First-principles data

[DFT-LDA] antifluorite Li2S (Fm-3m), +3.6% biaxial strain in the (110) plane: volume = 15.2 Å³/atom; vs experimental value: unstrained Li2S (Fm-3m): volume = 15.62 Å³/atom (diffraction)
[DFT (PBEsol)] YScIn2N4 (P2/m, monoclinic), +1% strain along [100], no Poisson relaxation: mean distance to the nearest neighbour = 2.308 Å, shortest distance from Y to its first shell of neighbours = 2.342 Å, longest distance from Y to its first shell of neighbours = 2.353 Å
[DFT-LDA] Ti2TaAg3 (P4/mmm, tetragonal): density = 10.41 g/cm³, mean distance to the nearest neighbour = 2.748 Å, lattice constant a = 2.748 Å, lattice constant c = 12.68 Å, mean distance from the Ag site to its first shell of neighbours = 2.945 Å
[DFT (PBE)] Y3Sc3GaN7 (R3m, rhombohedral) (remark: doubtful: the gap is so narrow that the bands may be inverted): mean electron effective mass = 0.28 m_e
[HSE06@PBE] SrCaGaNbO6 (I-4, tetragonal): computed smallest direct gap = 5.574 eV
[DFT-LDA] β-TaNO (P21/c), -0.75% uniaxial strain along [100]: mean electron effective mass = 0.72 m_e
[DFT (PBEsol)] LiCo2Sn (Fm-3m, cubic), keeping the LiPd2Sn lattice: mean distance to the nearest neighbour = 2.708 Å, mean distance from the Co site to its 8 nearest neighbours = 2.708 Å
[MACE-MPA-0+D3(BJ) (machine-learned potential)] Si2CN4 (Aea2, orthorhombic), (001) in-plane biaxial strain of -2.4%: volume = 12.8 Å³/atom
[MACE-MPA-0 (machine-learned potential)] Ga2In2PSb3 (R3m): volume = 30.7 Å³/atom
[GFN1-xTB (tight binding)] ordered Si0.125Ge0.875 (Pmm2, orthorhombic), strained +0.75% in shear between [100] and [010]: lowest optical phonon at the zone centre (negative if imaginary) = 60.33 cm⁻¹
[HSE06@PBE] ordered Hf0.25Zr0.75O2 (Pmm2, orthorhombic): computed smallest direct gap = 6.230 eV
[PBE+D3(BJ)] SbSI (Pnma): volume = 28.8 Å³/atom; vs experimental value: volume = 29.49 Å³/atom (diffraction)
[PET-OMAD-S (machine-learned potential)] ordered Sn0.25Si0.25Ge0.5 (Fmm2, orthorhombic), (001) in-plane biaxial strain of +2%: volume = 26.8 Å³/atom
[DFT (PBE)] cubic strontium fluoride (Fm-3m, cubic): static dielectric constant = 7.6; vs experimental value: static permittivity = 6.5 (300 K, 500 Hz to 100 GHz)
[optB88-vdW] CuBiF4 (Cmmm, orthorhombic), at a pressure of 8 GPa (remark: doubtful): density of states within about 0.2 eV of the Fermi level = 0.395 states/eV per atom
[SevenNet-0 (machine-learned potential)] CuO (cupric oxide) (Cmce, orthorhombic) (remark: doubtful: it includes the strain energy of another functional's geometry): formation energy = -0.49 eV/atom; vs experimental value: CuO (monoclinic, C2/c): formation enthalpy = -157.3 kJ/mol, or -0.8152 eV/atom
[DFT-LDA] nickeline (nickel arsenide): density of states within about 0.2 eV of the Fermi level = 0.561 states/eV per atom, mean Fermi velocity = 5.788 10⁵ m/s
[PBE+D3(BJ)] ordered In0.5Ga0.5As (P3m1, trigonal): lowest optical phonon at the zone centre (negative if imaginary) = 53.45 cm⁻¹
[DFT (PBE)] 4H-Ge (P63/mmc), -1.5% biaxial strain in the (0001) plane: volume = 23.4 Å³/atom; vs experimental value: unstrained Ge (Fd-3m): volume = 22.63 Å³/atom (298 K, diffraction)
[DFT (PBE)] ZrTi3Si2Ge2 (Pm, monoclinic): density of states within about 0.2 eV of the Fermi level = 0.370 states/eV per atom
[DFT (PBE)] body-centered tetragonal indium, (001) in-plane biaxial strain of +1.5%: density = 6.857 g/cm³, mean distance to the nearest neighbour = 3.359 Å; vs experimental value: unstrained In (face-centred tetragonal, I4/mmm): density = 7.3 g/cm³ (293 K)
[r2SCAN meta-GGA] K2TeOF4 (Cmcm, orthorhombic), at a pressure of 10 GPa: lattice constant a = 5.988 Å, lattice constant b = 11.93 Å, lattice constant c = 6.245 Å, density = 4.432 g/cm³, mean distance to the nearest neighbour = 2.112 Å, shortest distance from F to its first shell of neighbours = 2.039 Å; vs experimental value: K2TeOF4 (Cmcm): a = 6.3, b = 13.989, c = 6.517 Å (diffraction, on the paper's own axes)
[r2SCAN meta-GGA] ordered Hf0.5Zr0.5 (P-6m2, hexagonal) (remark: without LO-TO splitting): highest zone-center phonon frequency = 120 cm-1
[PET-OMAD-S+D3(BJ) (machine-learned potential)] CaC2-II (C2/c) (remark: without LO-TO splitting): highest zone-center phonon frequency = 1871 cm-1; vs experimental value: highest zone-centre phonon = 1874 cm⁻¹ (powder, Raman)
[MACE-MPA-0 (machine-learned potential)] BaSrPbSnO6 (P3m1, trigonal): lowest optical phonon at the zone centre (negative if imaginary) = -132.5 cm⁻¹
[r2SCAN meta-GGA] Mg2GeSiO6 (Cc, monoclinic), strained +4.5% in shear between [100] and [010]: hole mass (harmonic mean over directions) = 3.764 m_e
[PET-OMat-S (machine-learned potential)] Cd3In2Ge3C2 (P-6m2, hexagonal), at a pressure of 3 GPa: volume = 20.5 Å³/atom
[DFT (PBEsol)] alpha-quartz germanium dioxide (remark: doubtful): hole mass (harmonic mean over directions) = 5.216 m_e
[DFT (PBEsol)] CoNiSi4 (R-3m, rhombohedral), (10-10) in-plane biaxial strain of +1%: volume = 12.8 Å³/atom
[DFT (PBEsol)] A15 Mo3Pt (Pm-3n) (remark: doubtful): density of states within about 0.2 eV of the Fermi level = 0.907 states/eV per atom
[RPBE] CsCl-type RuGa: formation energy = -0.26 eV/atom; vs experimental value: formation enthalpy = -70.8 kJ/mol (powder, high-temperature direct synthesis calorimetry)
[optB88-vdW] Al2AsSb (P3m1): computed band gap = 0.27 eV